Simulation summary

1. trigonal SrGaTeO₆ (space group P3̄1c): DFT-HSE06 calculated E_gap 0.56 eV
2. PtGeS (space group Pca21): GW (G0W0@r2SCAN) calculated E_gap 1.29 eV
3. monoclinic BT2 (space group C2/m): GW (G0W0@r2SCAN) calculated E_gap 3.47 eV [experiment: BaTi2O5 (C2): optical gap = 3.4 eV (roughly, at an unstated temperature, from the optical absorption edge, on a single crystal)]
4. K4MnNp3S8 (space group R-3m): DFT-HSE06 calculated E_gap 0.47 eV
5. ScHfZn2 (space group P4/mmm): DFT-r2SCAN calculated E_gap 0.00 eV
6. chalcopyrite silver gallium diselenide, with r2SCAN cell and atomic positions: G0W0@r2SCAN, plus r2SCAN's shift by spin-orbit coupling calculated E_gap 1.63 eV [experiment: band gap = 1.8 eV]
7. RbAg2SbS4 (space group P3221), on the r2SCAN+rVV10 structure: evGW0 calculated E_gap 2.31 eV
8. rhombohedral Rb₂LiHg₃F₁₂ (space group R3̄): DFT-HSE06 calculated E_gap 2.21 eV
9. orthorhombic BaV₂O₆·H₂O (space group P2₁2₁2₁), with r2SCAN cell and atomic positions: G0W0@PBE calculated E_gap 5.39 eV
10. hexagonal CsK₂(O₂)₃ (space group P6/mmm): DFT-HSE06 calculated E_gap 1.99 eV
11. rhombohedral K₄LaNp₃S₈ (space group R3̄m): DFT-HSE06 calculated E_gap 1.72 eV
12. SrFeF6 (space group R-3m): DFT-HSE06 calculated E_gap 0.91 eV
13. Pt2Se3S (space group P-3m1): GW (G0W0@HSE06) calculated E_gap 0.37 eV
14. tetragonal CuIn₂PS₂ (space group I4̄m2): GW (G0W0@HSE06) calculated E_gap 1.17 eV
15. sulvanite-type copper niobium selenide, with r2SCAN cell and atomic positions: G0W0@r2SCAN, plus r2SCAN's shift by spin-orbit coupling calculated E_gap 2.31 eV [experiment: band gap = 2.14 eV (powder, optical absorption)]
16. monoclinic Ag₂MoI₄O₁₄ (space group C2/c), with r2SCAN cell and atomic positions: G0W0@r2SCAN, plus r2SCAN's shift by spin-orbit coupling calculated E_gap 3.92 eV